Computed values

We ran EAM (force field) on Co2Pt2Ni3 in Cm and found that its B0 is 202 GPa.
We ran r2SCAN+SOC on AgCdF3 in Pm-3m and found that its computed band gap is 1.37 eV.
We ran DFT-r2SCAN on NbAu6Ag in C2/m and found that its volume per atom is 17.5 Å^3/atom.
When Au3Cu2 in R-3m is calculated with SevenNet-l3i5 (machine-learned potential), the wavenumber of the lowest-lying optical phonon at the Brillouin zone centre (negative if imaginary) is 30.41 cm⁻¹.
We ran BLYP on Cd3Zn4SSe6 in Cm (+1.5% uniaxial strain along [010], other dimensions held) and found that its computed minimum direct band gap is 0.956 eV.
We ran SevenNet-l3i5 (machine-learned potential) on Cu6ZnO8 in Fm-3m (-0.5% uniaxial strain along [111]) and found that its strain energy Es is 0.069 meV atom⁻¹ and its axial stress under uniaxial loading (tensile positive) is -0.359 GPa.
When Ni6AlTe2 in I4mm is calculated with revTPSS (remark: doubtful: the average over energy may be far from the value at the Fermi level itself, and can even change the other way), the mean density of states in a window of roughly ±0.2 eV centred on EF is 0.618 states/eV per atom.
When Ta3Ni4 in I4/mmm is calculated with r2SCAN+rVV10, the volume per atom is 13.6 Å^3/atom.
We ran r2SCAN+D3(BJ) on Ti2Pt3S3Se7 in P3m1 (at 4 GPa) and found that its unit-cell edge length a is 3.584 Å, its c is 25.84 Å, its density is 7.686 g/cm³, its average nearest-neighbor distance is 2.467 Å, its shortest Ti nearest-neighbour distance is 2.443 Å and its distance from titanium to the furthest atom in its first coordination sphere is 2.559 Å.
When Cd3SnO in Pm-3m is calculated with DFT-r2SCAN, the E_form is -0.20 eV per atom.
We ran vdW-DF2 on WMo3Se8 in P-6m2 and found that its volume per atom is 23.4 Å^3/atom.
We ran DFT (LDA) on SnWS2Se2 in C2/m (remark: doubtful: it includes the strain energy of another functional's geometry) and found that its E_form is -0.39 eV per atom.
When Al2NP in Pmn2_1 is calculated with PET-OMAD-S (machine-learned potential), the ΘD (elastic) is 601.4 K.
When CsBiS2 in R3m is calculated with DFT (LDA), the elastic modulus C13 is 31.39 GPa, the elastic modulus C33 is 87.82 GPa, the elastic modulus C44 is 26.16 GPa, the Poisson's ratio (Voigt–Reuss–Hill average) is 0.283, the vL (polycrystal) is 3.636 km s⁻¹ and the polycrystalline transverse sound velocity is 2.001 km s⁻¹.
We ran DFT-PBEsol on MnCo2Ga3 in P4/mmm (at 8 GPa) and found that its unit-cell edge length a is 2.747 Å, its c is 9.066 Å, its density is 9.271 g/cm³, its average nearest-neighbor distance is 2.444 Å, its shortest Ga nearest-neighbour distance is 2.425 Å and its distance from gallium to the furthest atom in its first coordination sphere is 2.915 Å.
We ran DFT-r2SCAN on Lu3PdNi2 in P4/mmm and found that its E_form is -0.61 eV per atom.
We ran DFT-r2SCAN on WRhPd6 in P4/mmm and found that its mean density of states in a window of roughly ±0.4 eV centred on EF is 1.011 states/eV per atom, its VRH shear modulus G is 90.35 GPa, its Young's modulus E in the Hill approximation is 238.7 GPa, its elastic modulus C11 is 352.0 GPa, its elastic modulus C12 is 121.0 GPa and its elastic modulus C13 is 185.7 GPa.
When In2Ga3N5 in Cm is calculated with PET-OMat-S (machine-learned potential), the VRH shear modulus G is 80.15 GPa, the Young's modulus E in the Hill approximation is 202.7 GPa, the Poisson's ratio (Voigt–Reuss–Hill average) is 0.264, the hardness (Vickers, empirical estimate) is 12.10 GPa, the vL (polycrystal) is 6.291 km s⁻¹ and the polycrystalline transverse sound velocity is 3.561 km s⁻¹.
We ran DFT (LDA) on CdZn2BiSb in P-3m1 (-1.5% biaxial strain in the (0001) plane) and found that its computed band gap is 0.00 eV.
We ran optB88-vdW on VCr2Mn3 in P4/mmm (+1.12% shear strain between [001] and [110]) and found that its mean density of states in a window of roughly ±0.2 eV centred on EF is 1.356 states/eV per atom.
We ran PET-MAD-S 1.6 (machine-learned potential) on InB4N5 in Imm2 and found that its volume per atom is 7.3 Å^3/atom.
When YRu in Pm-3m (-0.75% uniaxial strain along [111]) is calculated with DFT-PBEsol, the mean density of states in a window of roughly ±0.2 eV centred on EF is 0.892 states/eV per atom, the avg. Fermi velocity vF is 5.429 10⁵ m/s, the strain energy Es is 0.311 meV atom⁻¹ and the axial stress under uniaxial loading (tensile positive) is -0.733 GPa.
We ran PET-OMAD-S (machine-learned potential) on Hf4TeS in Pmma and found that its volume per atom is 20.9 Å^3/atom.
We ran MVS on KRhSe2 in R-3m (-1% uniaxial strain along [0001]) and found that its effective mass of electrons is 0.38 m0.
When RuGaF6 in R-3 is calculated with r2SCAN+D3(BJ), the volume per atom is 11.7 Å^3/atom.
We ran r2SCAN+D3(BJ) on C7H9NO2S in P1 and found that its computed minimum direct band gap is 4.358 eV.
We ran DFT-PBEsol on CuMoO4-III in P-1 (remark: not the ground state) and found that its volume per atom is 11.0 Å^3/atom. Measurements on it find a volume of 11.13 Å³/atom (diffraction).
When Sb in C2/m is calculated with rVV10, the volume per atom is 33.3 Å^3/atom. In experiments on Sb (R-3m), the volume is 29.99 Å³/atom (78 K, diffraction).
We ran MACE-MPA-0 (machine-learned potential) on Pt3Ag7 in Amm2 and found that its volume per atom is 17.1 Å^3/atom.
We ran DFT-r2SCAN on hcp Cu in P6_3/mmc and found that its volume per atom is 11.5 Å^3/atom. In experiments on Cu (Fm-3m), the volume is 11.81 Å³/atom (diffraction).
When Ag3BrI2 in Imm2 is calculated with DFT (LDA), the polycrystalline transverse sound velocity is 0.843 km s⁻¹ and the ΘD (elastic) is 91.00 K.
We ran rigid-ion Morse (force field) on CaSrSc4O8 in P-31m (remark: without LO-TO splitting) and found that its highest optical phonon frequency at Γ is 943 cm⁻¹.